According to r2SCAN meta-GGA, rhombohedral C2O6Rb2Sr (R-3m) has a static dielectric constant of 6.4. At the DFT (PBEsol) level, hexagonal AcKO2 (P63/mmc) shows a static dielectric constant of 17.0. According to r2SCAN+rVV10, orthorhombic In2S3 (Fddd) has a static dielectric constant of 22.0. Experimentally, In2S3 (β, I41/amd) has a static permittivity of 13.5 (300 K, n-type). According to r2SCAN+rVV10, rhombohedral Cl3KSn (R3c) has a static dielectric constant of 9.8. According to r2SCAN+rVV10, triclinic BLiO5U (P1) has a static dielectric constant of 10.5. According to r2SCAN+rVV10, monoclinic CsHgScSe3 (P21/m) has a static dielectric constant of 17.1. According to r2SCAN meta-GGA, orthorhombic BiLuMoO6 (Pca21) has a static dielectric constant of 21.4. According to HSE06 hybrid DFT, monoclinic FMoNaO3 (P21/m) has a static dielectric constant of 11.6. At the r2SCAN meta-GGA level, LaTaO4 (Cmc21) shows a static dielectric constant of 47.8. In experiments on LaTaO4 (monoclinic P21/c), the static permittivity is 21.2 (ceramic, 300 K, infrared reflectivity fit). According to r2SCAN meta-GGA, tetragonal F4Hf (P42/m) has a static dielectric constant of 9.6. According to r2SCAN meta-GGA, monoclinic O6PbV2 (C2/m) has a static dielectric constant of 20.1. According to r2SCAN meta-GGA, rhombohedral F2HfO (R-3m) has a static dielectric constant of 7.8. According to r2SCAN+rVV10, orthorhombic Cl2HgLi2S (Cmc21) has a static dielectric constant of 7.0. At the r2SCAN+rVV10 level, monoclinic I2NbSe2 (C2/m) shows a static dielectric constant of 7.6. According to r2SCAN meta-GGA, hexagonal C3N6Sc2 (P63/mcm) has a static dielectric constant of 10.8. According to r2SCAN+rVV10, monoclinic C2HfN2S3 (C2/m) has a static dielectric constant of 19.9.